Measurements on unstrained RuGe (FeSi type, P213) find a = 4.846 Å (x-ray diffraction). With r²SCAN, we obtain for B20 RuGe (P2₁3) (ε_[111] = -1%, uniaxial) an a-axis length of 4.848 Å, a density ρ of 10.13 g cm⁻³, an average nearest-neighbor distance of 2.449 Å, a d_min(Ru–first shell) of 2.437 Å, a maximum first-shell Ru–neighbour separation r_max of 2.980 Å and an average strain perpendicular to the loading direction of 0.231 %.
Measurements on unstrained AgBC4N4 (cubic, P-43m) find a = 5.732 Å and a density of 1.964 g/cm³ (X-ray density). Calculations on AgBC4N4 (P-43m) (+0.75% uniaxial strain along [111]) with r²SCAN yield an a-axis length of 5.745 Å, a density ρ of 1.951 g cm⁻³, an average nearest-neighbor distance of 1.302 Å, a d_min(N–first shell) of 1.151 Å, a maximum first-shell N–neighbour separation r_max of 1.151 Å and an average strain perpendicular to the loading direction of -0.331 %.
Calculations on Cd₂GeSe₄ (I-42m) ((001) plane strained biaxially by +0.8%) with r²SCAN yield an a-axis length of 6.215 Å, a c-axis lattice parameter of 10.46 Å, a density ρ of 5.042 g cm⁻³, an average nearest-neighbor distance of 2.452 Å, a d_min(Se–first shell) of 2.367 Å and a maximum first-shell Se–neighbour separation r_max of 2.662 Å.
Calculations on Sc₃Zn₂Ga (P-3m1) with r²SCAN yield an a-axis length of 4.711 Å, a c-axis lattice parameter of 5.777 Å, a density ρ of 5.015 g cm⁻³, an average nearest-neighbor distance of 2.837 Å, a d_min(Zn–first shell) of 2.820 Å and a maximum first-shell Zn–neighbour separation r_max of 3.379 Å.
With r²SCAN, we obtain for Y₃BiO (Pm-3m) an a-axis length of 4.800 Å, a density ρ of 7.382 g cm⁻³, an average nearest-neighbor distance of 2.599 Å and a Bi–neighbour distance averaged over the 12 closest atoms of 3.394 Å.
Calculations on CdHg2ZnTe4 (P-4m2) (-2% biaxial strain in the (110) plane) with HSE06 yield an a-axis length of 4.574 Å, a c-axis lattice parameter of 12.68 Å, a density ρ of 6.825 g cm⁻³, an average nearest-neighbor distance of 2.766 Å, a d_min(Zn–first shell) of 2.684 Å and a maximum first-shell Zn–neighbour separation r_max of 2.684 Å.
With r²SCAN+D3(BJ), we obtain for tetragonal antiperovskite Li₂HOCl an a-axis length of 3.873 Å, a density ρ of 1.989 g cm⁻³ and an average nearest-neighbor distance of 1.667 Å.
Calculations on V₂In (I4/mmm) (ε_[001] = +1.5%, uniaxial) with r²SCAN yield an a-axis length of 3.172 Å, a c-axis lattice parameter of 9.534 Å, a density ρ of 7.502 g cm⁻³, an average nearest-neighbor distance of 2.627 Å, a d_min(In–first shell) of 2.904 Å and a maximum first-shell In–neighbour separation r_max of 3.172 Å.
Calculations on HgZn₄STe₄ (R3m) with r²SCAN yield an a-axis length of 4.287 Å, a c-axis lattice parameter of 52.76 Å, a density ρ of 5.960 g cm⁻³, an average nearest-neighbor distance of 2.577 Å, a d_min(Te–first shell) of 2.630 Å and a maximum first-shell Te–neighbour separation r_max of 2.780 Å.
With HSE06+D3, we obtain for PbCl₄ (I-42m) (P = 3 GPa) an a-axis length of 5.056 Å, a c-axis lattice parameter of 10.43 Å, a density ρ of 4.348 g cm⁻³, an average nearest-neighbor distance of 2.365 Å, a d_min(Cl–first shell) of 2.365 Å and a maximum first-shell Cl–neighbour separation r_max of 2.365 Å.
With r²SCAN, we obtain for TiTa2NbC4 (P4/mmm) an a-axis length of 3.142 Å, a c-axis lattice parameter of 8.854 Å, a density ρ of 10.46 g cm⁻³ and an average nearest-neighbor distance of 2.184 Å.
With r²SCAN, we obtain for Mn₂FeSi₃ (Cmmm) an a-axis length of 4.925 Å, a lattice parameter b of 8.378 Å, a c-axis lattice parameter of 3.931 Å, a density ρ of 5.118 g cm⁻³, an average nearest-neighbor distance of 2.417 Å and a Si–neighbour distance averaged over the 6 closest atoms of 2.426 Å.
With r²SCAN+D3(BJ), we obtain for BiAlSb2S6 (R3m) an a-axis length of 3.801 Å, a c-axis lattice parameter of 55.43 Å, a density ρ of 4.827 g cm⁻³ and an average nearest-neighbor distance of 2.623 Å.
With r²SCAN, we obtain for NbWMo2 (Imm2) an a-axis length of 3.184 Å, a lattice parameter b of 4.504 Å, a c-axis lattice parameter of 9.043 Å, a density ρ of 12.00 g cm⁻³ and an average nearest-neighbor distance of 2.745 Å.
Calculations on Tl2PdCl3Br (Amm2) (-1.6% uniaxial strain along [001]) with r²SCAN yield an a-axis length of 4.258 Å, a lattice parameter b of 10.50 Å, a c-axis lattice parameter of 9.899 Å, a density ρ of 5.264 g cm⁻³, an average nearest-neighbor distance of 2.611 Å and a d_min(Cl–first shell) of 2.316 Å.
Experiment gives unstrained Ti3Cu4 (I4/mmm) a = 3.12, c = 19.94 Å (diffraction). Calculations on Ti₃Cu₄ (I4/mmm) ((001) plane strained biaxially by -2%) with r²SCAN yield an a-axis length of 3.052 Å, a c-axis lattice parameter of 20.24 Å, a density ρ of 7.008 g cm⁻³, an average nearest-neighbor distance of 2.550 Å, a d_min(Ti–first shell) of 2.595 Å and a maximum first-shell Ti–neighbour separation r_max of 3.217 Å.